As measured, NbYO4 (C2/c) at ambient pressure has a band gap of 4.4 eV (transmittance). According to GW (G0W0 from PBE), NbYO4 in P-4m2 (at 6 GPa) has a theoretical electronic band gap of 2.7 eV. According to DFT-PBE, SnGe2SiO8 in Pmmm (+2% uniaxial strain along [010], other dimensions held) has a mean nearest-neighbour (NN) spacing of 1.892 Å, a smallest first-neighbour distance of silicon of 1.820 Å and a longest Si–X distance (X = first-shell neighbor) of 1.885 Å.